Calculations on Cr3Si in Pm-3n with LDA yield a heat of formation of -0.4 eV per atom. When Cr3Si (Pm-3n) is measured, the formation enthalpy is -138.1 kJ/mol.
Calculations on SrZrO3 in Pnma with GGA-PBEsol yield a heat of formation of -3.4 eV per atom. When SrZrO3 (Pnma) is measured, the formation enthalpy is -1767.3 kJ/mol (298 K).
With HSE06, we obtain for orthorhombic GaYBa2Te5 in Cmc2_1 a heat of formation of -1.5 eV per atom.
Calculations on orthorhombic HgTlCl3 in Pnma with PBE+D3 (remark: D3 may have made this false) yield a heat of formation of -0.9 eV per atom.
Calculations on monoclinic CaTe2O5 in P2_1/c with PBE+D3 yield a heat of formation of -1.7 eV per atom.
Calculations on tetragonal Pb2Pd in I4/mcm with LDA yield a heat of formation of -0.2 eV per atom.
Calculations on monoclinic WO2 with HSE06+D3 yield a heat of formation of -1.8 eV per atom. Experimentally, WO2 (P21/c) has a formation enthalpy of -570 kJ/mol (298 K).
With GGA-PBE, we obtain for orthorhombic CrC6O6 in Pnma a heat of formation of -0.8 eV per atom.
Calculations on double perovskite TiMgLa2O6 with revPBE yield a heat of formation of -3.1 eV per atom.
Calculations on tetragonal Au2LaGe2 in I4/mmm with rev-vdW-DF2 yield a heat of formation of -0.6 eV per atom.
With GGA-PBE, we obtain for spinel Cr2ZnSe4 a heat of formation of -0.6 eV per atom.
With r2SCAN+D3, we obtain for C15 Fe2Lu in Fd-3m a heat of formation of -0.1 eV per atom.
With PET-OMat (a learned potential that was trained on PBE), at its own relaxed structure and not DFT's, we obtain for NiB in Cmcm a heat of formation of -0.2 eV per atom. In experiments on it, the formation enthalpy is -46.4 kJ/mol (orthorhombic, 298 K).
With BEEF-vdW, with its ensemble's spread, we obtain for alpha-Ta5Si3 in I4/mcm a heat of formation of -0.6 eV per atom. In experiments on it, the formation enthalpy is -76 kcal/mol (298 K).
Calculations on hauerite (MnS2) in Pa-3 with r²SCAN yield a heat of formation of -0.7 eV per atom. Experimentally, it has a formation enthalpy of -225.71 kJ/mol (298 K).
Calculations on orthorhombic Sn3MgCs2Se8 in P2_12_12_1 with r²SCAN yield a heat of formation of -0.9 eV per atom.
With r2SCAN-L, we obtain for tetragonal Ta5Ge3 in I4/mcm a heat of formation of -0.3 eV per atom.
Calculations on thenardite-type Cd2SiO4 with RPBE yield a heat of formation of -1.7 eV per atom.
Calculations on monoclinic VAlTe2O8 in P2_1/c with SCAN yield a heat of formation of -2.0 eV per atom.
Calculations on bixbyite In2O3 in Ia-3 with r²SCAN yield a heat of formation of -1.9 eV per atom. Measurements on In2O3 (Ia-3) find a formation enthalpy of -925.79 kJ/mol (cubic, 298.15 K).
With revPBE+D3, we obtain for hedenbergite (FeCaSi2O6) a heat of formation of -2.5 eV per atom. When it is measured, the formation enthalpy is -2839.9 kJ/mol (hedenbergite, 298.15 K).
With r2SCAN+D3, we obtain for Mg2Cu in Fddd a heat of formation of -0.1 eV per atom. Experiment gives Mg2Cu (Fddd) a formation enthalpy of -28.65 kJ/mol, or -0.09898 eV/atom (calorimetry).
With BLYP, we obtain for LaIn3 in Pm-3m a heat of formation of -0.4 eV per atom. Measurements on it find a formation enthalpy of -49.94 kcal/mol, or -0.5414 eV/atom (AuCu3 type, 298 K, DTA).
Calculations on KAg2SbS3 in P-1 with LDA yield a heat of formation of -0.5 eV per atom.
With GGA-PBE, we obtain for TmIn3 in Pm-3m a heat of formation of -0.4 eV per atom.
Calculations on tetragonal Cu2Sc in I4/mmm (on the r2SCAN structure) with RPA yield a heat of formation of -0.3 eV per atom.
With B3LYP, we obtain for orthorhombic MoI2 in Cmce (remark: it relaxed far from the starting structure) a heat of formation of -0.5 eV per atom. Measurements on MoI2 (Cmce) find a formation enthalpy of -105 kJ/mol.
With RPBE, we obtain for orthorhombic VPbO3Cl in Pnma (remark: it relaxed far from the starting structure) a heat of formation of -1.8 eV per atom.
With r²SCAN, we obtain for monazite-type SrSeO4 a heat of formation of -1.9 eV per atom. Measurements on SrSeO4 (P21/c) find a formation enthalpy of -1143 kJ/mol (298 K).
Calculations on alpha-SnS with r2SCAN+rVV10 yield a heat of formation of -0.5 eV per atom. Measurements on SnS (Pnma) find a formation enthalpy of -100 kJ/mol (298 K).
Calculations on spinel Ga2ZnO4 in Fd-3m with revPBE yield a heat of formation of -1.6 eV per atom.
Calculations on orthorhombic Cu3Bi6S10I in Pnma with HSE06 yield a heat of formation of -0.4 eV per atom.